DFT results

Compound, Symmetry, Functional, Average volume per atom [Å³ per atom], experiment
trigonal TiWN2, "P-3m1, no. 164", PET-OMat-S (machine-learned potential), 10, -
rhombohedral SnSiC2, "R3m, no. 160", PET-OMat-S (machine-learned potential), 13, -
tetragonal RuHfSr2O6, "I4/m, no. 87", DFT (PBE), 13, -
orthorhombic MoTaS4, "Pmmn, no. 59", PBE+D3(BJ), 18, -
monoclinic GaCa2Sr2LiAs4, "Cm, no. 8", PET-OMat-S (machine-learned potential), 27, -
Zn2CdHg3Te6, Cm, SevenNet-l3i5 (machine-learned potential), 34, -
monoclinic PbSrS2O6, "Pm, no. 6", DFT (PBE), 15, -
InGaAlSb3, Imm2, DFT (PBEsol), 31, -
orthorhombic SnGeSe2, "Pmc2_1, no. 26", rev-vdW-DF2, 25, -
InAl3As4, Cc, DFT (PBEsol), 24, -
cubic PrCd2Mg, "Fm-3m, no. 225", MACE-MPA-0 (machine-learned potential), 25, -
MgZn2O3, Cm, SevenNet-l3i5 (machine-learned potential), 12, -
triclinic GaCs4B3Se12, "P1, no. 1", SevenNet-0 (machine-learned potential), 32, -
purple plague (AuAl2), Fm-3m, DFT (r2SCAN), 18, volume = 18.00 Å³/atom (diffraction)
ZnCd3SSeTe2, Pmm2, MACE-MPA-0 (machine-learned potential), 31, -
hexagonal NiSe, P63/mmc, PW91, 16, volume = 15.51 Å³/atom (diffraction)
tetragonal Zn2Li2AsP, "P-4m2, no. 115", PET-OMAD-S+D3(BJ) (machine-learned potential), 15, -
SnSi, Pmma, DFT (PBE), 28, -
orthorhombic BiAlNi2, "Pmn2_1, no. 31", DFT (LDA), 15, -
monoclinic PdNiPt6Si8, "Cm, no. 8", DFT (PBEsol), 14, -
orthorhombic InOBr, "Pmmn, no. 59", rev-vdW-DF2, 22, -
ZrTa2, I4/mmm, DFT (PBEsol), 19, -
orthorhombic Nb3HfO8, "C222, no. 21", DFT (PBE), 14, -
AgLiS, F-43m, DFT (PBE), 18, -
chalcopyrite InLiTe2, -, DFT (PBE), 34, -
TiAl, C2/m, DFT (PBEsol), 16, -
rhombohedral In4Ga4As4BiSb3, "R3m, no. 160", PET-OMat-S (machine-learned potential), 30, -
NaSc3HgAs4, P-43m, PET-OMat-S (machine-learned potential), 28, -
monoclinic Ta5Sb3As, "Cm, no. 8", DFT (PBEsol), 20, -
orthorhombic NbTiO4, "Pnc2, no. 30", MACE-MPA-0 (machine-learned potential), 11, -
Bi4SbAs3Se6Te6, Pm, PET-OMat-S+D3(BJ) (machine-learned potential), 28, -
rhombohedral ZnAlInO4, "R3m, no. 160", PET-OMat-S (machine-learned potential), 12, -